r2SCAN0 gives Lu (P63/mmc) a spin magnetic moment μ_S on the lutetium atom of 0.38 Bohr magnetons.
vdW-DF2 predicts that ferruccite (NaBF₄) (Cmcm) has a formation enthalpy of -3.1 eV/atom. As measured, it has a formation enthalpy of -1844.7 kJ/mol (298 K).
revPBE+D3 predicts that V2GeC (P63/mmc) has a cell parameter a of 2.943 Å and a unit-cell edge length c of 12.026 Å. When it is measured, a = 3, c = 12.25 Å (MAX phase).
DFT-PBE predicts that Ca₄LaO(BO₃)₃ (Cm) has a formation enthalpy of -3.0 eV/atom.
DFT-PBE predicts that Ba₃Gd₂P₄S₁₆ (Pbcn) (remark: in its own antiferromagnetic order) has a magnetization M of 0.0 Bohr magnetons per atom.
DFT-PBEsol gives cubic Laves phase LaIr₂ a formation enthalpy of -0.7 eV/atom.
revPBE gives BaFeF₄ (Cmc2₁) a V/N of 17 Å^3/atom. Measurements on BaFeF4 (Cmc21) find a volume of 15.33 Å³/atom (diffraction).
SCAN gives rock-salt SrO (Fm-3m) a rigidity modulus μ of the isotropic aggregate of 63.1 GPa, an aggregate Young's modulus of 156 GPa, a Poisson's ratio of a randomly oriented polycrystal of 0.237, an elastic stiffness c11 of 198 GPa, an elastic stiffness c12 of 49.7 GPa and an elastic stiffness c13 of 49.7 GPa. Experiment gives it a shear modulus of 59 GPa (cubic, 293 K, polycrystal average from single-crystal data), a Young's modulus of 143 GPa (cubic, polycrystal, 293 K), a Poisson's ratio of 0.235 (isotropic average of measured elastic constants), a C11 of 168.2 GPa (single crystal, 240 K) and a C12 of 45 GPa (NaCl type, single crystal, 298 K, adiabatic).
HSE06 with spin-orbit coupling predicts that ZnB₁₂O₁₄(OH)₁₀ (P2₁/c) (at the r2SCAN+rVV10 geometry) has a computed band gap E_g of 7.9 eV.
HSE06+D3 predicts that NaCl has a static relative permittivity of 5. As measured, NaCl (Fm-3m) has a static permittivity of 5.9.
revPBE predicts that GdCd₄O(BO₃)₃ (Cm) has a spin magnetic moment μ_S on the gadolinium atom of 6.79 Bohr magnetons.
AM05 predicts that gamma′-Fe₄N has a formation enthalpy of 0.0 eV/atom. Measurements on it find a formation enthalpy of -11.1 kJ/mol, or -0.023 eV/atom (γ', 298 K).
r2SCAN+D3 gives EuMnO₃ (Pnma) a spin magnetic moment μ_S on the europium atom of 6.28 Bohr magnetons and a spin magnetic moment μ_S on the manganese atom of 3.03 Bohr magnetons.
PET-OMATPES (a learned potential that was trained on r2SCAN), at its own relaxed structure and not DFT's predicts that fluorite CaF₂ has a V/N of 13 Å^3/atom. In experiments on CaF2 (Fm-3m), the volume is 13.59 Å³/atom (diffraction).
RPA predicts that hexagonal Pr₂O₃ (single point on the r2SCAN geometry) has a formation enthalpy of -3.5 eV/atom. Measurements on it find a formation enthalpy of -1810 kJ/mol (powder, 298 K, solution calorimetry).
r2SCAN, corrected for spin-orbit coupling gives AgAlTe₂ (I-42d) a computed minimum direct band gap of 1.53 eV. In experiments on it, the band gap is 2.2 eV (chalcopyrite).
DFT-HSE06 predicts that tetragonal CsO2 (I4/mmm) has a V/N of 24 Å^3/atom. Experiment gives CsO2 (I4/mmm) a volume of 24.55 Å³/atom (diffraction).
vdW-DF3-opt2 predicts that orthorhombic IrSi has a magnetization M of 0.0 Bohr magnetons per atom.
r2SCAN+D4 predicts that pyrite CoS₂ has a computed band gap E_g of 0.0 eV. In experiments on it, the band gap is 0 eV (a metal, no gap).
r2SCANh gives 2H-MoSe₂ a cell parameter a of 3.305 Å and a unit-cell edge length c of 13.652 Å. In experiments on MoSe2 (P63/mmc), a = 3.292, c = 12.936 Å (X-ray diffraction).
vdW-DF-cx, Reuss's bound, as under hydrostatic pressure predicts that stibnite Sb₂S₃ (Pnma) has a bulk elastic modulus of 31 GPa. Experimentally, Sb2S3 (Pnma) has a bulk modulus of 26.9 GPa (pressure-volume equation of state).
AFQMC gives GaN (single point on the r2SCAN geometry) (remark: in a supercell of 12 atoms, carried to the infinite crystal by the RPA) a V/N of 11 Å^3/atom. In the lab, it shows a volume of 11.52 Å³/atom (diffraction).
optB88-vdW predicts that Li₂ZnGe (F-43m) has a computed minimum direct band gap of 0.22 eV.
r2SCANh gives spinel CdCr2Se4 (Fd-3m) a cell parameter a of 10.801 Å. As measured, CdCr2Se4 (Fd-3m) has a = 10.755 Å (spinel).
OFR2 gives Te-I a computed band gap E_g of 0.2 eV. In experiments on it, the band gap is 0.33 eV.
DFT-PBEsol predicts that CeIr2 (Fd-3m) has a spin magnetic moment μ_S on the cerium atom of 0.00 Bohr magnetons.
rev-vdW-DF2 gives YB₆ (Pm-3m) a formation enthalpy of -0.4 eV/atom.
rev-vdW-DF2 predicts that CrF₃ (R-3c) has a V/N of 12 Å^3/atom.
B3LYP gives CuHg(SeO₃)₂ (P2₁/c) (remark: it relaxed far from the starting structure) a spin magnetic moment μ_S on the copper atom of 0.72 Bohr magnetons.
OFR2 predicts that hcp Cd (P63/mmc) has a rigidity modulus μ of the isotropic aggregate of 24.1 GPa, an aggregate Young's modulus of 62.8 GPa, a Poisson's ratio of a randomly oriented polycrystal of 0.303, an elastic stiffness c11 of 133 GPa, an elastic stiffness c12 of 53.6 GPa and an elastic stiffness c13 of 36.0 GPa. Experiment gives it a shear modulus of 25 GPa (hcp, 300 K, approximate), a Young's modulus of 61.8 GPa (single crystal, Hill average of measured single-crystal constants), a Poisson's ratio of 0.3 (polycrystal, 295 K), a C11 of 121 GPa (hexagonal, single crystal, 293 K, isothermal), a C12 of 39.5 GPa (hexagonal, single crystal, 300 K) and a C13 of 39.9 GPa (hcp, single crystal, 300 K, adiabatic).
optB86b-vdW predicts that tetragonal Mn₂Sb has a spin magnetic moment μ_S on the manganese atom of 3.21 Bohr magnetons. Experiment gives Mn2Sb (P4/nmm) an ordered moment of 2.13 μB (Cu2Sb type, for Mn, Mn I site).
PBE+D3 predicts that NbBr₅ (P-1) has a cell parameter a of 6.505 Å, a b lattice parameter of 7.086 Å, a unit-cell edge length c of 9.631 Å, an angle between the b and c axes of 108.94 deg, a β of 90.92 deg and a unit-cell parameter γ of 116.08 deg.